Simulation summary

formula  space group  case  expt.  theory  volume [Å3/atom]
Mg2NbPd3  P4/mmm  -  -  BEEF-vdW  16.4
ScAgSi  P-6m2  -  -  PBEsol  17.0
RbNa2H3  Immm  -  -  r2SCAN  18.3
Zr6AlSn  P4/mmm  -  -  PET-OMAD-S (machine-learned potential)  20.8
NaTe  C2/m  -  -  HSE06  30.8
PdSe2F  C2221  +3% uniaxial deformation along [100]  -  r2SCAN  19.3
Zn3S2Se  Imm2  -  -  r2SCAN  20.6
Pd2InF8  C2/m  +0.5% uniaxial deformation along [010]  -  LDA  12.4
SrCaBi4O8  Cm  -1.2% biaxial strain in the (100) plane  -  rVV10  17.7
MnSn  P6/mmm  -  -  PBEsol  17.9
GaAlAsSb  Pmm2  -  -  PBEsol  25.8
BaSrGa4O8  P-31m  -  -  r2SCAN  14.6
Si2CGe  P3m1  +2.4% biaxial strain in the (0001) plane  -  PET-OMat-S (machine-learned potential)  15.8
WC-type NbN  -  -  volume 10.44 Å³/atom (diffraction)  LAK  11.2
Ti4MoCu3  P4mm  -  -  r2SCAN  14.6
HfMoCN  P-6  -  -  MACE-MPA-0 (machine-learned potential)  11.9